{"compound": "NbTa2C3", "space_group": "P-3m1, no. 164", "system": "(10-10) facet, 5.4 Å film", "method": "DFT-PBE", "work function φ [eV]": 4.35}
{"compound": "MnLiPO4", "space_group": "I-4, no. 82", "system": "substitutional Co on the Mn site (CoMn), 1 in 5", "method": "vdW-DF-cx", "remark": "doubtful: it includes the strain energy of another functional's geometry", "substitution energy E_sub [eV]": 1.71}
{"compound": "AlKF4", "space_group": "I-4m2, no. 119", "system": "(100) facet, 7.3 Å film", "method": "DFT (LDA)", "remark": "doubtful: it includes the strain energy of another functional's geometry", "γ_surf [J/m2]": 0.23}
{"compound": "Ru2CSi", "space_group": "P2_1, no. 4", "method": "DFT-PBEsol", "minimum interatomic distance [angstrom]": 2.019}
{"compound": "ZnCd2Cl6", "space_group": "C2/m, no. 12", "system": "2D slab, 2 layers", "method": "revPBE+D3(BJ)", "EA [eV]": 3.83}
{"compound": "AlInSc2O6", "space_group": "R3, no. 146", "system": "substitutional Hf on the Sc site (HfSc) (site 1 of 2), 1 in 8", "method": "TPSS", "remark": "doubtful", "total magnetization of the cell [Bohr magnetons]": 0.481, "highest spin moment of any atom [Bohr magnetons]": 0.148}
{"compound": "HgIn", "space_group": "R-3m", "system": "Sn substituting for In, under +2.4% of biaxial strain in the (0001) plane, 1 in 16", "method": "PET-OMat-S (machine-learned potential)", "substitution energy E_sub [eV]": 0.20}
{"compound": "InSe", "space_group": "R3m, no. 160", "system": "2D slab, 3 layers", "method": "PBE+D3(BJ)", "cleavage energy E_cl [J/m2]": 0.32}
{"compound": "GeSi3", "space_group": "R3m, no. 160", "system": "(11-20) facet, 7.8 Å film, hydrogen-capped", "method": "DFT-PBE", "EA [eV]": 3.46}
{"compound": "FeB-type HfSi", "system": "substitutional Nb on the Hf site (NbHf), 1 in 16", "method": "PET-OMat-S (machine-learned potential)", "substitution energy E_sub [eV]": 0.44}
{"compound": "CdCaF4", "space_group": "P4/mmm, no. 123", "system": "(101) facet, 6.4 Å film", "method": "DFT-PBE", "mean nearest-neighbour distance [angstrom]": 2.346, "z_max − z_min of the slab's atomic positions [angstrom]": 4.783, "minimum interatomic distance [angstrom]": 2.327}
{"compound": "SnSi2CGe2", "space_group": "Imm2, no. 44", "method": "DFT (LDA)", "remark": "without LO-TO splitting", "highest phonon wavenumber at q = 0 (without LO–TO splitting) [cm^-1]": 793}
{"compound": "ZnCdSeTe", "space_group": "P3m1, no. 156", "system": "(11-20) facet, 8.7 Å film", "method": "HSE06@PBE", "IP [eV]": 6.11}
{"compound": "Li4NCl", "space_group": "R-3m, no. 166", "method": "revPBE", "E_form [eV/atom]": -0.90}
{"compound": "NiPtFe", "space_group": "Cm, no. 8", "system": "neutral C at an interstitial site (C(i)), 36-atom cell", "method": "DFT-PBE", "N(E) within ~0.4 eV of E_F [states/eV per atom]": 0.945, "spin polarisation of the electronic states near the Fermi level [%]": -47.17, "total magnetization of the cell [Bohr magnetons]": 44.32, "highest spin moment of any atom [Bohr magnetons]": 2.938}
{"compound": "GaIn2AlAsP3", "space_group": "Cm, no. 8", "method": "GFN1-xTB (tight binding)", "cell volume per atom [Å³ per atom]": 23.9}
{"compound": "NiVSi", "space_group": "F-43m, no. 216", "method": "optB86b-vdW", "magnetization M [μB/atom]": 0.30}
{"compound": "MoTiSi2", "space_group": "Pmn2_1, no. 31", "system": "(100) facet, 5.9 Å film", "method": "WC", "N(E) within ~0.2 eV of E_F [states/eV per atom]": 0.741}
{"compound": "K2PdCl4", "space_group": "P4/mmm", "observed": "optical gap 1.83 eV (single crystal, 8 K, optical absorption)", "method": "DFT (LDA)", "calculated band gap E_g [eV]": 1.44}
{"compound": "SnSe", "system": "2D slab", "method": "revTPSS", "calculated band gap E_g [eV]": 0.84}
{"compound": "HgCdSe2", "space_group": "Pmn2_1, no. 31", "method": "PET-MAD-S 1.6 (machine-learned potential)", "cell volume per atom [Å³ per atom]": 29.3}
{"compound": "Y2PF3", "space_group": "Cmmm, no. 65", "system": "neutral F vacancy (VF) (site 1 of 2), 24-atom cell, from the pure elements", "method": "DFT-PBEsol", "energy of formation [eV]": 5.74}
{"compound": "PtCo2Fe", "space_group": "Pmmm, no. 47", "system": "(110) facet, 6.3 Å film", "method": "DFT-PBEsol", "magnetization M [μB/atom]": 1.68}
{"compound": "orthorhombic Co2Si", "method": "DFT-r2SCAN", "N(E) within ~0.4 eV of E_F [states/eV per atom]": 0.661, "spin polarisation of the electronic states near the Fermi level [%]": -30.48, "highest spin moment of any atom [Bohr magnetons]": 1.045}